First-principles data

Crystal & Symmetry & Case & Theory & Remark & Result & experimental value \\
\hline
hexagonal Ge1 Ni4 Si1 & P$\bar{6}$m2, #187 & - & PBEsol & - & mean density of states in a window of roughly ±0.2 eV centred on E$_{F}$ 0.604 states/eV per atom & - \\
hexagonal Sr1 Zn2 & P6/mmm, #191 & at 3 GPa & RPBE & - & atomic volume 24.7 Å³/atom & Sr1 Zn2 (Imma) at ambient pressure: volume 24.28 Å³/atom (diffraction) \\
cubic O8 V1 Zr3 & Pm$\bar{3}$m, #221 & - & SevenNet-l3i5 (machine-learned potential) & - & atomic volume 10.9 Å³/atom & - \\
tetragonal B2 S2 Te1 & I4$_{1}$md, #109 & - & PBE & doubtful & orientationally averaged effective hole mass (harmonic average) 0.853 m_0 & - \\
trigonal Mo1 Nb1 Ru1 & P3m1, #156 & - & PBEsol & - & mean density of states in a window of roughly ±0.2 eV centred on E$_{F}$ 1.213 states/eV per atom; average Fermi velocity 3.840 10⁵ m/s & - \\
Si2GeO6 & C222 & +0.8% biaxial strain in the (001) plane & rigid-ion Morse (force field) & - & atomic volume 15.0 Å³/atom & - \\
rhombohedral Al1 As3 In6 P4 & R3m, #160 & +0.5% uniaxial strain along [0001] & GFN1-xTB (tight binding) & - & strain energy per atom 0.163 meV/atom; applied uniaxial stress (σ > 0 for tension) 0.396 GPa & - \\
rutile MgF2 & P42/mnm & -0.5% biaxial strain in the (001) plane & LDA & - & strain energy per atom 0.332 meV/atom; mean in-plane stress (negative in compression) -1.007 GPa & - \\
Ga4PAsSb2 & P3m1 & - & rSCAN & - & atomic volume 25.2 Å³/atom & - \\
rock-salt HfN & Fm-3m & - & PBE & - & elastic tensor component C$_{44}$ 116.6 GPa; VRH Poisson's ratio 0.258; longitudinal sound velocity v$_{l}$ (polycrystalline) 5.922 km/s; S-wave velocity of the polycrystalline material 3.382 km/s; Θ$_{D}$ (elastic) 493.5 K & C44 150 GPa (rock salt), Poisson's ratio 0.25 (cubic), Debye temperature 421 K (B1, calorimetric, computed per mole of metal atoms only, low-temperature specific heat) \\
hexagonal O9 Rb1 Sn3 V1 & P$\bar{6}$c2, #188 & - & PBE+U & - & net magnetic moment μ 0.00 μB per atom & - \\
trigonal I1 P1 Zn2 & P3m1, #156 & - & PBE+D3(BJ) & - & orientationally averaged effective hole mass (harmonic average) 0.242 m_0 & - \\